Simulation summary

Q: What does DFT (PBEsol) give for ordered Ga₀.₂₅Al₀.₇₅P₀.₅Sb₀.₅ (space group P4̄m2, tetragonal) (+2% strain along [001], no Poisson relaxation) (remark: without LO-TO splitting)?
A: The maximum zone-center phonon frequency (no LO-TO splitting) is 393 cm⁻¹.

Task: estimate the DFT (PBEsol) result for orthorhombic ScGdO₃ (-3% strain along [001], no Poisson relaxation) (remark: without LO-TO splitting).
Answer: maximum zone-center phonon frequency (no LO-TO splitting) 681 cm⁻¹
Measurements on unstrained ScGdO3 (Pnma) find a highest zone-centre phonon of 669 cm⁻¹ (single crystal, polarized Raman scattering at room temperature).

Task: estimate the Tersoff (force field) result for zinc-blende Si₀.₅Ge₀.₅ (space group F4̄3m, cubic) (uniaxial [001] strain of +1.2%) (remark: without LO-TO splitting).
Answer: maximum zone-center phonon frequency (no LO-TO splitting) 446 cm⁻¹
Measurements on Si0.5Ge0.5 (diamond-type random alloy, Fd-3m) find a highest zone-centre phonon of 490 cm⁻¹ (film, 300 K, Raman scattering).

Task: estimate the DFT (PBEsol) result for Ag₂Sb (space group Fm3̄m, cubic) (remark: without LO-TO splitting).
Answer: maximum zone-center phonon frequency (no LO-TO splitting) 143 cm⁻¹

Q: What does r2SCAN meta-GGA give for chalcopyrite InAgS₂ (space group I4̄2d, tetragonal) (uniaxial [100] strain of +2%) (remark: without LO-TO splitting)?
A: The maximum zone-center phonon frequency (no LO-TO splitting) is 323 cm⁻¹.

Q: What does r2SCAN meta-GGA give for Ti2AlC (space group R3m) (remark: without LO-TO splitting)?
A: The maximum zone-center phonon frequency (no LO-TO splitting) is 653 cm⁻¹.

Task: estimate the HSE06 hybrid DFT result for HgLiAgSiTe₄ (space group I4̄, tetragonal) (remark: without LO-TO splitting).
Answer: maximum zone-center phonon frequency (no LO-TO splitting) 372 cm⁻¹

Q: What does DFT (PBEsol) give for Mo₃Ta (space group Immm, orthorhombic) (under +3% shear between [010] and [001]) (remark: without LO-TO splitting)?
A: The maximum zone-center phonon frequency (no LO-TO splitting) is 265 cm⁻¹.

Task: estimate the HSE06 hybrid DFT result for A15 PtCr₃ (space group Pm3̄n, cubic) (at 3 GPa) (remark: doubtful: the run may have ended in a false, metastable or unconverged electronic or spin state; without LO-TO splitting).
Answer: maximum zone-center phonon frequency (no LO-TO splitting) 251 cm⁻¹

Q: What does r2SCAN meta-GGA give for MnTi₄Hf (space group C2/m, monoclinic) (biaxial ε∥ = -2.4%, (001) plane) (remark: without LO-TO splitting)?
A: The maximum zone-center phonon frequency (no LO-TO splitting) is 315 cm⁻¹.

Q: What does r2SCAN meta-GGA give for ordered IrAsTe₀.₂₅Se₀.₇₅ (space group R3, rhombohedral) (remark: without LO-TO splitting)?
A: The maximum zone-center phonon frequency (no LO-TO splitting) is 274 cm⁻¹.

Task: estimate the r²SCAN+D3(BJ) result for C2Br4S2 (space group P21/c) (on the lattice of C2Cl4S2) (remark: without LO-TO splitting).
Answer: maximum zone-center phonon frequency (no LO-TO splitting) 814 cm⁻¹

Q: What does HSE06 hybrid DFT give for ZnO (space group F4̄3m, cubic) (remark: without LO-TO splitting)?
A: The maximum zone-center phonon frequency (no LO-TO splitting) is 387 cm⁻¹.
In the lab, ZnO (P63mc) shows a highest zone-centre phonon of 552 cm⁻¹ (the silent B1 mode, at 10 K, by inelastic neutron scattering, on a single crystal).

Task: estimate the PET-MAD-S 1.6 (machine-learned potential) result for ordered Ga₀.₂₅Al₀.₇₅As₀.₅Sb₀.₅ (space group P3m1, trigonal) (remark: without LO-TO splitting).
Answer: maximum zone-center phonon frequency (no LO-TO splitting) 360 cm⁻¹

Q: What does r2SCAN meta-GGA give for Ir₂PtSi₄ (space group R3̄m, rhombohedral) (at 3 GPa) (remark: without LO-TO splitting)?
A: The maximum zone-center phonon frequency (no LO-TO splitting) is 399 cm⁻¹.

Q: What does DFT (PBEsol) give for ordered Hf₀.₅Zr₀.₅WGe (space group I4mm, tetragonal) (remark: without LO-TO splitting)?
A: The maximum zone-center phonon frequency (no LO-TO splitting) is 256 cm⁻¹.

Q: What does PET-MAD-S 1.6 (machine-learned potential) give for ScPdAuSn (space group F-43m) (remark: without LO-TO splitting)?
A: The maximum zone-center phonon frequency (no LO-TO splitting) is 180 cm⁻¹.

Task: estimate the DFT (PBEsol) result for Al₃Pt₂Ir (space group Cmmm, orthorhombic) (remark: without LO-TO splitting).
Answer: maximum zone-center phonon frequency (no LO-TO splitting) 321 cm⁻¹

Task: estimate the DFT (PBEsol) result for Ti₂HfSc₃P₆ (space group C2/m, monoclinic) (remark: without LO-TO splitting).
Answer: maximum zone-center phonon frequency (no LO-TO splitting) 378 cm⁻¹

Q: What does PET-OMat-S (machine-learned potential) give for Sn₂PtSrSi (space group I4mm, tetragonal) (in the BaPtSn₂Si lattice) (remark: without LO-TO splitting)?
A: The maximum zone-center phonon frequency (no LO-TO splitting) is 327 cm⁻¹.

Task: estimate the r2SCAN meta-GGA result for NbHfZrN₃ (space group P3m1, trigonal) (biaxial ε∥ = -0.75%, (0001) plane) (remark: without LO-TO splitting).
Answer: maximum zone-center phonon frequency (no LO-TO splitting) 541 cm⁻¹

Task: estimate the DFT (PBEsol) result for MgB₂GeN₄ (space group I4̄2m, tetragonal) (+2.4% strain along [100], no Poisson relaxation) (remark: without LO-TO splitting).
Answer: maximum zone-center phonon frequency (no LO-TO splitting) 902 cm⁻¹

Task: estimate the r2SCAN meta-GGA result for BiMgK (space group P4/nmm, tetragonal) (at 4 GPa) (remark: without LO-TO splitting).
Answer: maximum zone-center phonon frequency (no LO-TO splitting) 278 cm⁻¹

Task: estimate the r2SCAN meta-GGA result for PdBaS₂O₆ (space group C2/c, monoclinic) (remark: without LO-TO splitting).
Answer: maximum zone-center phonon frequency (no LO-TO splitting) 1013 cm⁻¹